Mg6GeO8 (space group Cmcm), (120) surface
functional: r²SCAN
surface energy per unit area: 1.02 J/m²

Ca2SnGeS4 (space group Cm)
functional: r²SCAN
calculated smallest direct gap: 0.74 eV

BiIrSe (space group #61)
functional: r²SCAN+rVV10
mass per unit volume: 12.37 g/cm3
signed distance to the hull of all other phases (positive above): 15 meV atom⁻¹
atomization energy per atom: 4.60 eV atom⁻¹
observed: BiIrSe (pyrite type, P213): density 12.82 g/cm³ (298 K, ordered, X-ray density)

α-AlF3 (space group R-3c), (10-10) surface
functional: r²SCAN
remark: on (10−10), next to Al and F
dissociative adsorption barrier of gas-phase H₂ (r2SCAN): 1.52 eV
transition-state energy ETS for dissociative adsorption of H₂ (r²SCAN): 1.52 eV

TiNb₅C₃ (space group #157)
functional: r²SCAN
total magnetic moment per atom: 0.00 Bohr magnetons per atom

Y₂BiO (space group #129), (211) face
functional: r²SCAN
surface energy per unit area: 0.87 J/m²

SrThCu₂Ge₂N₂ (space group #99)
functional: r²SCAN
signed distance to the hull of all other phases (positive above): 93 meV atom⁻¹
density of states at the Fermi level: 0.21 per eV per atom

MgInAsTe (space group P3m1)
functional: HSE
calculated VBM–CBM gap: 0.60 eV

Ti₃NbTc₄ (space group #139), (105) face
functional: r²SCAN
surface energy per unit area: 2.98 J/m²

FeCo₄ (space group #87)
functional: r²SCAN
E_form of the lowest-energy stoichiometric antisite pair: 0.11 eV

Mn3Pd2 (space group Pmmm)
functional: r²SCAN+rVV10
rigidity modulus: 58 GPa
E-modulus: 152 GPa

Mo₆N₇ (space group #225)
functional: r²SCAN
bulk elastic modulus: 344 GPa

Ba₂Ga (space group #62), (011) face
functional: r²SCAN+rVV10
surface energy per unit area: 0.55 J/m²

Ga₈Al₇PbAs₁₅S (space group #8)
functional: HSE
calculated VBM–CBM gap: 1.18 eV

CdZn₃O₄ (space group #4)
functional: r²SCAN+rVV10
total magnetic moment per atom: 0.00 Bohr magnetons per atom

BiCdSbO6 (space group P42nm)
functional: r²SCAN+rVV10
V/N: 12.9 Å^3/atom

triclinic CuWO4 (space group P-1)
functional: r²SCAN+U+rVV10
V/N: 10.9 Å^3/atom
observed: volume 11.10 Å³/atom (diffraction)

Cd3SiO5 (space group P4/nmm)
functional: HSE
calculated smallest direct gap: 2.52 eV
calculated band gap in the presence of spin-orbit coupling: 2.51 eV

Ti₄WC₄N (space group #63), (112) face
functional: r²SCAN
surface energy per unit area: 3.28 J/m²

BaPt (space group #194)
functional: r²SCAN+rVV10
total magnetic moment per atom: 0.00 Bohr magnetons per atom

Rb2LiAlAs2 (space group P-4m2)
functional: HSE06+D3
V/N: 23.9 Å^3/atom

GeSi₂ (space group #55)
functional: r²SCAN+rVV10
rigidity modulus: 58 GPa
E-modulus: 143 GPa

Li₂SnI₄ (space group #166)
functional: r²SCAN+rVV10
E_f: -0.99 eV atom⁻¹

Li3VS4 (space group I-42m)
functional: HSE
calculated smallest direct gap: 2.80 eV

fresnoite-type Rb₂V₃O₈
functional: HSE
calculated VBM–CBM gap: 2.94 eV

Fe₁₃Cu₂Si₄ (space group #63)
functional: r²SCAN
E_f: -0.15 eV atom⁻¹

SrIrZn (space group #63), (102) face
functional: r²SCAN
work function φ: 2.55 eV

PdNb₉S₁₆ (space group #164)
functional: r²SCAN
V/N: 18.7 Å^3/atom

LaOI (space group #166)
functional: HSE
calculated smallest direct gap: 3.71 eV
observed: LaOI (P4/nmm): optical gap 4.82 eV (powder, diffuse reflectance edge)

Ba3SbTe (space group P3m1)
functional: vdW-DF3-opt2
calculated VBM–CBM gap: 0.00 eV

Mo3Ge2Si4 (space group I4/mmm)
functional: r²SCAN
E_f: -0.34 eV atom⁻¹

TlCaPb2SnV3O12 (space group P-1), (011) surface
functional: r²SCAN
surface energy per unit area: 0.34 J/m²